Simulation summary

Compound  Space group  Case  Method  ΔH<sub>f</sub> [eV atom⁻¹]  measured
tetragonal inverse spinel Zn<sub>2</sub>GeO<sub>4</sub>  -  -  r²SCAN  -1.7  -
monoclinic Zr<sub>2</sub>Y<sub>2</sub>N<sub>3</sub>  C2/m  -  r²SCAN  -1.7  -
hexagonal Fe<sub>3</sub>Ti<sub>2</sub>Si  P6<sub>3</sub>/mmc  -  r²SCAN  -0.5  Fe3Ti2Si (alloy, P63/mmc): formation enthalpy = -335.4 kJ/mol (isoperibolic calorimetry)
orthorhombic BiLa<sub>3</sub>O<sub>7</sub>  Cmcm  -  r2SCAN+rVV10  -3.0  -
triclinic Na<sub>2</sub>BSO<sub>4</sub>F<sub>3</sub>  P-1  -  r2SCAN+rVV10  -2.5  -
monoclinic Sn<sub>3</sub>S<sub>4</sub>  P2<sub>1</sub>/c  -  r2SCAN+rVV10  -0.4  -
orthorhombic Al<sub>2</sub>GaNi<sub>5</sub>  Cmmm  -  r²SCAN  -0.5  -
BaSr7Bi16O48  P-31m  -  HSE  -1.3  -
triclinic Ga<sub>3</sub>In<sub>28</sub>AsO<sub>48</sub>  P-1  -  r²SCAN  -1.8  -
orthorhombic Al<sub>8</sub>Mn<sub>2</sub>Li  Pbam  -  r²SCAN  -0.1  -
orthorhombic Ga<sub>3</sub>Fe<sub>5</sub>Si<sub>2</sub>  Cmcm  -  r²SCAN  -0.1  -
tetragonal Zn<sub>4</sub>CdS<sub>5</sub>  I-4  -  r²SCAN  -0.9  -
orthorhombic CoMoAs  Pnma  -  r²SCAN  -0.1  -
Rb2SeCl4  P4/mmm  -  r²SCAN  -1.5  -
WO2F2  Pmc21  -  r2SCAN+D4  -2.6  -
Gd2S3-type Sc<sub>2</sub>O<sub>3</sub>  -  spin polarisation off  r²SCAN  -3.7  Sc2O3 (Ia-3): formation enthalpy = -1906.7 kJ/mol (298 K)